r2SCAN meta-GGA run on Ruddlesden-Popper K3Zn2F7(0 0 1) finished: valence band maximum below the vacuum level = 5.64 eV
HSE06+D3 run on BiSbTe3 (R3m) finished: magnetization M = 0.00 μB per atom
r2SCAN meta-GGA run on La2BiTe (R-3m) finished: density = 7.16 g cm⁻³, formation energy ΔEcp relative to the most competing phases = -1 meV per atom, cohesive energy Ec = 4.70 eV per atom, electronic DOS g(EF) = 0.48 per eV per atom
r2SCAN meta-GGA run on SrZrP2 (R-3m) finished: atomic volume = 23.1 Å³ per atom
r²SCAN+rVV10 run on D022 NbAl3(1 1 2) finished: vacuum work function = 4.36 eV
HSE06 hybrid DFT run on K3GeO3(NH2) (P-1) finished: computed energy band gap = 5.00 eV
r2SCAN meta-GGA run on Gd8Al7MoO24 (P-1) finished: density = 7.49 g cm⁻³, formation energy ΔEcp relative to the most competing phases = 34 meV per atom, cohesive energy Ec = 6.74 eV per atom
HSE06 hybrid DFT run on SrZr2O5 (Pnma) finished: computed Eg^dir = 5.75 eV, computed fundamental gap including spin–orbit effects = 5.73 eV, density = 4.88 g cm⁻³, formation energy ΔEcp relative to the most competing phases = 81 meV per atom
r2SCAN meta-GGA run on ScZr4N5 (Immm) finished: density = 6.69 g cm⁻³, formation energy ΔEcp relative to the most competing phases = 9 meV per atom, cohesive energy Ec = 7.08 eV per atom, electronic DOS g(EF) = 0.30 per eV per atom
r²SCAN+rVV10 run on AgPSe (Pnma) finished: density = 5.39 g cm⁻³, formation energy ΔEcp relative to the most competing phases = 62 meV per atom, cohesive energy Ec = 3.20 eV per atom, electronic DOS g(EF) = 0.14 per eV per atom
HSE06 hybrid DFT run on SrZnO2 (P3121) finished: computed Eg^dir = 3.86 eV, computed fundamental gap including spin–orbit effects = 3.86 eV, density = 5.04 g cm⁻³, formation energy ΔEcp relative to the most competing phases = 13 meV per atom; vs observed: SrZnO2 (Pnma): band gap = 3.95 eV (nanostructure, optical absorption edge)
r²SCAN+rVV10 run on ZnGa2SiAs4(1 1 0) (I-42m) finished: semilocal electron affinity χ = E_vac − EC = 3.92 eV, ionisation energy I at the semilocal level = 5.22 eV
HSE06 hybrid DFT run on Ga2SiSe (I-42d) finished: formation energy from the elements = -0.31 eV per atom
HSE06+D3 run on Cu2BeSnTe4 (I-4) finished: formation energy from the elements = -0.24 eV per atom
r²SCAN+rVV10 run on Y6GaS4(1 3 0) (Cmcm), another termination finished: surface energy σ = 1.21 J/m2
r2SCAN meta-GGA run on Gd3ZrO (Pm-3m) finished: formation energy from the elements = -1.12 eV per atom